## YPd3S4 (Pm-3n), (211) surface
r²SCAN+rVV10 results
surface energy: 1.01 J/m2

## LuSb2O4Cl (No. 123)
r2SCAN results
density: 7.01 g/cm³
energy above competing phases: -17 meV/atom
cohesive energy: 4.95 eV/atom

## ZrI (R-3m)
optB86b-vdW results
formation energy: -0.65 eV/atom

## doped GaAs layer (d = 0.5 µm, N = 2·10¹⁵ cm⁻³)
VASP (mBJ) results
breakdown voltage: 18.3 V
electrons' ionisation threshold: 2.98 eV
electrons' drift velocity at breakdown: 0.498 10⁷ cm/s

## (101)-oriented tetragonal TiH2 surface
r²SCAN+rVV10 results
surface energy: 1.59 J/m2

## HfO2: the (−111) surface of monoclinic HfO2 with 1 N and 3 H added, and 2 O removed, structure 37db09
Our DFT code (PBEsol) results
energy from the start: -1.51 eV

## Pd6As2P (P-62m), (11-21) surface
RPBE results
adsorption energy of C by RPBE: 3.34 eV
adsorption energy of CH3 by RPBE: 0.79 eV
adsorption energy of C less that of CH3 by RPBE: 2.55 eV

## PtGa (No. 198), compare: structure
LDA results
volume in LDA: 14.39 Å³ per atom
formation energy in LDA: -0.665 eV per atom
experiment: formation enthalpy = -115 kJ/mol (give or take 0.024, by direct synthesis calorimetry)

## RuIrP (No. 62)
r2SCAN results
formation energy: -0.47 eV/atom

## Te2SO7 (Pmn21)
r²SCAN+D4 results
exfoliation energy: 43.7 meV/Å²

## (20-21)-oriented ThIr5 surface (No. 191)
r²SCAN+rVV10 results
surface energy: 2.46 J/m2

## Cs2Mg2(SO4)3 (P63), (0001) surface, another cut
r2SCAN results
surface energy: 0.26 J/m2

## LuZrF7 (No. 2)
r2SCAN results
density: 5.15 g/cm³
cohesive energy: 5.96 eV/atom

## Li2Ce4N4Se3 (No. 160)
r²SCAN+rVV10 results
volume: 18.0 Å³/atom

## AlOBr (No. 59)
HSE06 results
computed band gap: 5.51 eV

## KLi2As (No. 194)
HSE06 results
computed least direct gap: 1.01 eV

## Mg2OsH6 (Fm-3m), interstitial H
the study of a defect (r²SCAN, against HSE06's band edges) results
defect's formation energy in mid-gap, under the growth that favours it: 0.92 eV

## Si(BO3)Cl (Cc), (010) surface
DD-RSH-CAM, with the vacuum from r²SCAN+rVV10 results
ionisation energy by DD-RSH-CAM: 10.95 eV
electron affinity by DD-RSH-CAM: 0.42 eV

## WC-type RuB
r2SCAN results
computed band gap: 0.00 eV

## GaSb, doped with 10^18.5 cm⁻³ Be, grown at 600 °C with anion share 0.5
Our DFT code (r²SCAN) results
log10 of the holes per cm³: 18.68
acceptor level: 0.00997 eV
log10 of the solubility per cm³: 20.30
supersaturation: -0.610 eV

## PbHfO4 (P2/c), (010) surface
r²SCAN+rVV10 results
surface energy: 1.23 J/m2

## (0001)-oriented KPd2Ag surface (No. 166), same orientation, cut at a different position
r2SCAN results
surface energy: 0.66 J/m2

## YbPdSb (Pnma)
r2SCAN results
volume: 22.1 Å³/atom
experiment: volume = 21.76 Å³/atom (diffraction)

## Al/MgS(2 ML)/GaP(110)
Our DFT code (LDA) results
electron barrier: 1.95 eV
log10 of the density of mid-gap states: 12.95 per eV and cm²
work of separation: 1.47 J/m²